Calculated properties

crystal; space group; system; theory; remark; result; observed
HfTi₂Cr₂N₅; R3m; (0001)-plane biaxial strain: +1.6%; r2SCAN+rVV10; -; magnetization M 0.53 Bohr magnetons per atom; -
Ca2V3O8; C2/m; -0.75% biaxial strain in the (001) plane; DFT (LDA); -; calculated band gap 0.00 eV; -
Ag₂HgSnS₄; Ama2; -; SevenNet-l3i5 (machine-learned potential); without LO-TO splitting; ω_max(Γ) 323 1/cm; -
BaSrNi₂Zn₂Ge₄; C222; 12 GPa; DFT-r2SCAN; -; "a-axis length 5.823 angstrom; b-axis length 10.13 angstrom; lattice constant c 5.826 angstrom; density ρ 7.381 g/cm^3; mean nearest-neighbour distance 2.560 angstrom; shortest bond length from Sr to its first coordination sphere 3.172 angstrom"; -
CO2; P42/mnm; at 4 GPa; DD-r2SCANH; -; calculated band gap 11.45 eV; -
Mn3In2Si; Cmmm; -; DFT-PBEsol; doubtful: the cells may differ in a second way, such as a distortion that only some of them made, so their differences needn't come from the stated change; bulk modulus B_0 105 GPa; -
Sn2HfS4Se2; C2/m; -; HSE06+D3(BJ); -; calculated smallest direct gap 1.392 eV; -
CaMn₂P₂; I4/mmm; ↑↓↑↓ spin stacking of (001) planes; DFT-PBEsol; -; mean atomic volume 14.4 Å³ per atom; -
ZrTaAl; P63/mmc; -; PET-OMAD-S (machine-learned potential); without LO-TO splitting; ω_max(Γ) 333 1/cm; -
silver ferrite; P6₃/mmc; up-up-down-down antiferromagnetic order; WC; -; "highest spin moment of any atom 0.987 μB; ΔE vs. the FM-start solution 8.316 meV per Fe atom"; -
vanadium monotelluride; Cmcm; (001)-plane biaxial strain: +2%; DFT-PBEsol; -; "a-axis length 4.274 angstrom; b-axis length 7.331 angstrom; lattice constant c 5.309 angstrom; density ρ 7.128 g/cm^3; mean nearest-neighbour distance 2.721 angstrom; shortest bond length from V to its first coordination sphere 2.654 angstrom"; -
copper aluminate spinel; -; 6 GPa; DFT-PBEsol; -; mean atomic volume 9.2 Å³ per atom; CuAl2O4 (Fd-3m) at ambient pressure: volume = 9.40 Å³/atom (diffraction)
Sr₄CaHg; P4/mmm; -; PET-OMAD-S (machine-learned potential); -; mean atomic volume 42.4 Å³ per atom; -
Mg₂LaTaO₆; R3̄; 7.5 GPa; HSE06+BSE; doubtful; "binding energy E_b of the lowest-energy direct exciton 0.993 eV; E_opt (first bright exciton) 5.162 eV; lowest photon energy hν with α ≥ 10 μm⁻¹ 5.009 eV; reflectivity R(λ = 589 nm) 12.63 %; refractive index at 589 nm 2.102"; -
Fe₃CoNi₈; Cmmm; biaxially strained by +1.5% in the (001) plane, cell otherwise fixed; mBEEF; -; magnetization M 1.40 Bohr magnetons per atom; -
HgCd₃Se₂Te₂; R3m; (101̄0)-plane biaxial strain: -1%; DFT-HSE06; -; "a-axis length 4.521 angstrom; lattice constant c 43.61 angstrom; density ρ 6.200 g/cm^3; mean nearest-neighbour distance 2.703 angstrom; shortest bond length from Te to its first coordination sphere 2.787 angstrom; longest Te–X distance (X = first-shell neighbor) 2.832 angstrom"; -